PET-MAD-S 1.6 (machine-learned potential) run on IrRh5Al8 (space group P2/m) finished: mean atomic volume = 14.7 Å³ per atom
PBEsol run on RbInS2 (space group R-3m) finished: mean atomic volume = 24.8 Å³ per atom [measured: RbInS2 (C2/c): volume = 29.33 Å³/atom (diffraction)]
r2SCAN run on MgBeSi2P4 (space group I-4) finished: mean atomic volume = 18.7 Å³ per atom
r2SCAN+D3(BJ) run on elemental gallium-III finished: mean atomic volume = 17.4 Å³ per atom [measured: Ga (Cmcm): volume = 18.63 Å³/atom (220 K, diffraction)]
PET-OMAD-S (machine-learned potential) run on Ba2SrY3Ag3In3 (space group Imm2) finished: mean atomic volume = 28.4 Å³ per atom
r2SCAN+SOC run on W5Ag3 (space group Immm) finished: mean atomic volume = 16.2 Å³ per atom
MACE-MPA-0 (machine-learned potential) run on La3YPtCu3 (space group Pmm2) finished: mean atomic volume = 24.7 Å³ per atom
PET-OMAD-S (machine-learned potential) run on CuGa2S3Br (space group P1) finished: mean atomic volume = 21.1 Å³ per atom